Calculated properties

formula, symmetry, system, theory, remark, result, experiment
orthorhombic antimony telluride, "Fdd2, No. 43", -, TASK, -, theoretical Eg^dir 0.539 eV, -
rhombohedral SnMgTe₂, "R-3m, No. 166", under an applied pressure of 1 GPa, r2SCAN, without LO-TO splitting, top zone-centre optical mode 254 cm^-1, -
monoclinic Sn₂Sr₂AsP, "Pm, No. 6", -, MACE-MPA-0 (machine-learned potential), -, Γ-point frequency of the computational cell's topmost phonon branch 177.6 cm^-1; excess enthalpy over a mechanical mixture of Cmcm SrSnAs and Cmcm SrSnP 23.74 meV per atom, -
KAuF6, R-3m, -, CAM-B3LYP, -, theoretical bandgap 7.89 eV, -
hexagonal KBrCl₂, "P6₃/mmc, No. 194", -, LDA, -, electron effective mass m* 1.04 mₑ, -
hexagonal Al₃CoPt₂Ti₃, "P-62m, No. 189", -, optB88-vdW, -, D(E) averaged from about 0.2 eV below to about 0.2 eV above EF 0.559 states/eV per atom, -
rhombohedral Zn₃Cd₂S₃Te₂, "R3m, No. 160", -, r2SCAN, -, enthalpy of formation -0.69 eV per atom, -
CdIn4P4Se, R3m, +3.6% shear strain between [1-100] and [11-20], PBEsol, without LO-TO splitting, top zone-centre optical mode 323 cm^-1, -
tetragonal zirconia, -, under uniaxial strain of +2% in the [100] direction, PET-MAD-S 1.6+D3(BJ) (machine-learned potential), -, volume 11.3 Å^3/atom, unstrained ZrO2 (P42/nmc): volume = 11.13 Å³/atom (diffraction)
monoclinic MnGe₂I₆, "C2/m, No. 12", -, HISS, -, theoretical bandgap 3.17 eV, -
trigonal Ni₂LuCaAs₂, "P-3m1, No. 164", -, PBEsol, -, product of resistivity and electron mean free path in the ab plane 14.77 10⁻¹⁶ Ω m²; ρλ product along [001] 126.2 10⁻¹⁶ Ω m²; Poisson's ratio from the Hill-averaged bulk and shear moduli 0.292; longitudinal wave velocity of the polycrystalline aggregate 4.639 km s⁻¹; polycrystalline transverse sound velocity 2.513 km s⁻¹; elastic-constant Debye temperature TD 319.7 K, -
tetragonal Al₄PdSi, "I4₁/amd, No. 141", -, PBEsol, -, lowest zone-center optical phonon frequency (negative if imaginary) 127.8 cm^-1; ρph(300 K) in the ab plane 23.09 μΩ-cm; phonon contribution to the c-axis resistivity at room temperature 21.84 μΩ-cm; dimensionless electron–phonon coupling λel-ph 0.337; electron MFP at room temperature 9.190 nm, -
orthorhombic GeCu₂O₄, "Fddd, No. 70", (110)-plane biaxial strain: -1%, LDA, -, magnetic moment 0.00 Bohr magnetons per atom, -
Nb2VAlN2, Imm2, -, PBEsol, -, VRH shear modulus G 92.85 GPa; polycrystalline Young's modulus (Hill) 242.7 GPa; Drude plasma energy ħω_p averaged over directions 3.341 eV; directionally averaged resistivity–mean free path product 15.11 10⁻¹⁶ Ω m²; Poisson's ratio from the Hill-averaged bulk and shear moduli 0.307; longitudinal wave velocity of the polycrystalline aggregate 7.126 km s⁻¹, -
orthorhombic WTaCN, "Pmn2₁, No. 31", -, revTPSS, -, D(E) averaged from about 0.2 eV below to about 0.2 eV above EF 0.281 states/eV per atom, -
cubic AuRb₂Br, "Fm-3m, No. 225", -, vdW-DF-cx, -, enthalpy of formation -1.16 eV per atom, -
tetragonal Pt₂KP₂, "I4/mmm, No. 139", -, PBEsol, -, ρλ product along [001] 280.8 10⁻¹⁶ Ω m², -
cubic silver thiophosphate, "P-43m, No. 215", -, r2SCAN, without LO-TO splitting, top zone-centre optical mode 479 cm^-1, -
La6TeS12, R-3, -, r2SCAN, -, C44 19.04 GPa; Poisson's ratio from the Hill-averaged bulk and shear moduli 0.353; longitudinal wave velocity of the polycrystalline aggregate 4.444 km s⁻¹; polycrystalline transverse sound velocity 2.119 km s⁻¹; elastic-constant Debye temperature TD 235.6 K, -
rhombohedral CaSrNBr, "R-3m, No. 166", -, r2SCAN, -, enthalpy of formation -1.61 eV per atom, -
Y2CoRu3P4, C222, +1% biaxial strain in the (001) plane, r2SCAN+SOC, -, D(E) averaged from about 0.2 eV below to about 0.2 eV above EF 0.475 states/eV per atom, -
trigonal Bi₂FeBa₃O₉, "P-3m1, No. 164", -, AM05+U, -, D(E) averaged from about 0.4 eV below to about 0.4 eV above EF 0.083 states/eV per atom; spin polarization near the Fermi level -38.96 %; largest atomic spin magnetic moment 4.152 μ_B, -
Ag4TeS7, P1, +1.2% biaxial strain in the (001) plane, r2SCAN, -, lowest zone-center optical phonon frequency (negative if imaginary) 24.58 cm^-1; ε∞ (isotropic average) 7.259; long-wavelength refractive index n∞ averaged over polarisation directions 2.694, -
Ti4IrAg, P4/mmm, -, optB88-vdW, -, D(E) averaged from about 0.2 eV below to about 0.2 eV above EF 0.553 states/eV per atom, -